DFT results

## Sc₅Ag₄Zn (space group P4/mmm, no. 123)
PBEsol results
volume: 19.1 Å³ per atom

## Sr₃Al₃Si₂SbO₁₄ (space group P321, no. 150), (0001) biaxial strain, ε = +0.75%
PBEsol results
volume: 12.8 Å³ per atom

## Li2InBS4 (space group Fmm2)
PET-MAD-S 1.6 (machine-learned potential) results
volume: 18.5 Å³ per atom

## AgCu₄NiIn₂ (space group Pm, no. 6)
LDA results
volume: 13.8 Å³ per atom

## Ag₄WO₅ (space group I4/m, no. 87), (001) biaxial strain, ε = +2%
GAM results
volume: 16.1 Å³ per atom

## Ag₃Sn (space group P6₃/mmc, no. 194), (10-10) biaxial strain, ε = -1.6%
PET-OMat-S (machine-learned potential) results
volume: 19.3 Å³ per atom
lab value: unstrained Ag3Sn (Pmmn): volume = 18.49 Å³/atom (diffraction)

## Fr₂ZnCdAs₂ (space group P-6m2, no. 187), (0001) biaxial strain, ε = +1%
HSEsol+SOC results
volume: 33.4 Å³ per atom

## Fe4STe3 (space group P4mm)
rev-vdW-DF2 results
volume: 20.1 Å³ per atom

## C₆H₈N₂O₂ (space group P2₁/c, no. 14), (001) biaxial strain, ε = +2.4%
r²SCAN+D4 results
volume: 8.7 Å³ per atom
lab value: unstrained C6H8N2O2 (P21/c): volume = 8.64 Å³/atom (173 K, diffraction)

## Ba₅Ga₅Ge (space group P-6m2, no. 187)
r2SCAN results
volume: 30.2 Å³ per atom

## Ga₂Al₄P₃Sb₃ (space group P-4m2, no. 115), P-4m2-type order, 22% pairs of dissimilar atoms
PET-MAD-S 1.6 (machine-learned potential) results
volume: 24.6 Å³ per atom

## Fe₅Cd (space group Cmmm, no. 65)
MACE-MPA-0 (machine-learned potential) results
volume: 13.3 Å³ per atom

## MnNi₅ (space group C2/m, no. 12)
MACE-MPA-0 (machine-learned potential) results
volume: 11.3 Å³ per atom

## TiSe₅ (space group Cmcm, no. 63), at a pressure of 0.5 GPa
SCAN+rVV10 results
volume: 23.8 Å³ per atom

## U3Si2C2 (space group I4/mmm)
HISS results
remark: doubtful: it relaxed to a cell whose proportions differ from the given one's by over 8%
volume: 18.0 Å³ per atom

## In₄PAsSb₂ (space group C2, no. 5)
r2SCAN results
volume: 31.0 Å³ per atom

## Mg₆Pd₂AlGa (space group Pmm2, no. 25), uniaxial strain ε = -0.5% along [010]
PBEsol results
volume: 18.9 Å³ per atom

## ZrMn₆AlIn₃Sn₂ (space group P-6m2, no. 187), spin-restricted
PBEsol results
volume: 15.6 Å³ per atom

## LaAlCl₆ (space group C2, no. 5)
PET-OMAD-S+D3(BJ) (machine-learned potential) results
volume: 26.9 Å³ per atom

## SiSe₂ (space group Ibam, no. 72), uniaxial strain ε = -1.5% along [100]
HSE06+D3 results
volume: 29.8 Å³ per atom
lab value: unstrained SiSe2 (Ibam): volume = 28.28 Å³/atom (diffraction)

## CuAuLi₈ (space group I4₁/a, no. 88), (001) biaxial strain, ε = -1%
optPBE-vdW results
volume: 15.9 Å³ per atom

## MgZrPdZn (space group F-43m, no. 216)
vdW-DF-cx results
volume: 17.0 Å³ per atom

## NaPbMnH₆ (space group F-43m, no. 216)
r2SCAN results
volume: 10.7 Å³ per atom

## BiGaO₃ (space group R-3c, no. 167)
SevenNet-l3i5 (machine-learned potential) results
volume: 12.0 Å³ per atom

## CaHgGe (space group P6₃mc, no. 186)
PET-MAD-S 1.6 (machine-learned potential) results
volume: 23.3 Å³ per atom

## SnBiS (space group C2/m, no. 12)
rev-vdW-DF2 results
volume: 30.1 Å³ per atom

## Ca₄BiTe₂Br (space group Cmme, no. 67)
r2SCAN results
volume: 32.4 Å³ per atom

## Ru₃RhPt₂ (space group P3m1, no. 156)
MACE-MPA-0 (machine-learned potential) results
volume: 14.5 Å³ per atom

## Cs2NaBi (space group P63/mmc)
BEEF-vdW results
volume: 52.4 Å³ per atom

## MgTe (space group R3m)
PBEsol results
volume: 33.4 Å³ per atom
lab value: MgTe (P63mc): volume = 32.42 Å³/atom (diffraction)

## Cs₂Rb₂TeSe (space group C2/c, no. 15), Imm2 ordering
r2SCAN results
volume: 51.2 Å³ per atom

## PbAg2SnS4 (space group I222)
HSE06 results
volume: 24.5 Å³ per atom